Calculated properties

With DFT (PBE), we obtain for a Li₂MgPt(100) slab [No. 225] a surface energy of 0.73 J/m².
With r2SCAN meta-GGA, we obtain for Fe₂SiP [No. 4] an energy of formation of -0.24 eV per atom.
Calculations on HfO2: monoclinic HfO2 with 2 F and 1 N added, and 2 O removed, in charge state −1, structure d5bdb6 with our DFT code (PBEsol) yield an energy from the start of -1.03 eV.
With r2SCAN meta-GGA, we obtain for LiAlO₂ [No. 166] an energy of formation of -2.96 eV per atom. In experiments on LiAlO2 (P41212), the formation enthalpy is -1190 kJ/mol (298 K, Kubaschewski's thermochemical tables).
Calculations on Li₆SnGe₂O₉ [No. 5] with HSE06 hybrid DFT yield a computed band gap of 5.84 eV.
With DFT (PBE), we obtain for MgPdAs [No. 62] a volume of 17.7 Å³ per atom.
With r2SCAN+rVV10, we obtain for Ca₂LaSiN [No. 123] an energy of formation of -1.00 eV per atom.
With VASP (PBE+U), we obtain for the Ag(100)/MnO/NiO/NiO stack at +0.7% strain a work function of 4.12 eV, an ordering energy of 46.5 meV and a work of separation of 0.467 J/m².
With r2SCAN+rVV10, we obtain for a ThP₂(110) slab [No. 11] a surface energy of 0.92 J/m².
With our DFT code (PBEsol), we obtain for Si: silicon with 1 As and 1 B added, and 3 Si removed, structure 59b9f2 an energy from the start of -0.43 eV.
Calculations on PuPdSi₃ [No. 107] with r2SCAN meta-GGA yield a largest atomic moment of 5.02 μB and a size of the spin polarisation at Fermi level of 70 %.
With DFT (PBE), we obtain for BaNi [No. 194] a density of 5.86 g/cm³, an energy above competing phases of 13 meV/atom, a cohesive energy of 3.31 eV/atom and a states at Fermi level of 0.59 per eV per atom.
Calculations on the Be dopant in GaN with VASP (PBE+U) yield a luminescence energy of 1.83 eV and a radiative electron capture coefficient of 0.311 10⁻¹³ cm³/s.
Calculations on GaSb:Be ([Be] = 10^20.1 cm⁻³, growth temperature 700 °C, anion share 0.83) with our DFT code (r2SCAN) yield a log10 of the holes per cm³ of 20.10, an acceptor level of 0.00997 eV, a log10 of the solubility per cm³ of 20.60 and a supersaturation of -0.339 eV.
With DFT (PBE), we obtain for a Ba₃Al₅(0001) slab [No. 194] (another cut) a surface energy of 0.46 J/m².
Calculations on Mn(pyrazine)2SnF6 at −0.4% strain with r2SCAN-D4 yield a binding of CO2 of 51.1 kJ/mol, a binding of C2H2 of 53.3 kJ/mol and a binding of Xe of 32.5 kJ/mol.
Calculations on Ta3S2 [P21] with r2SCAN meta-GGA yield an energy of formation of -0.85 eV per atom.
Calculations on CsLiPt₃Ga₂ [No. 115] with DFT (PBE) yield a density of 8.72 g/cm³, an energy above competing phases of 106 meV/atom, a cohesive energy of 3.93 eV/atom and a states at Fermi level of 0.27 per eV per atom.
With DFT (PBE), we obtain for the H–Si–Si(O)–Br dimer under +1% strain a strain and crowding energy of 0.92 eV per dimer and an ionisation energy of 5.26 eV.
Calculations on 2H-LiNbS₂ [No. 194] with r2SCAN+rVV10 yield a volume of 15.7 Å³ per atom. In experiments on it, the volume is 15.49 Å³/atom (diffraction).
Calculations on a LaAuO₂(01-12) slab [No. 166] with r2SCAN+rVV10 yield a surface energy of 0.71 J/m².
With HSE06 hybrid DFT, we obtain for NbMoO₄Cl₃ [No. 1] a computed band gap of 3.22 eV.
Calculations on Rb₂TiF₆ [No. 164] with r2SCAN+rVV10 (remark: or more) yield an electron mass in the heaviest direction of 50 mₑ.
With r2SCAN meta-GGA, we obtain for a ZrGa₃(101) slab [No. 139] a work function of 4.46 eV.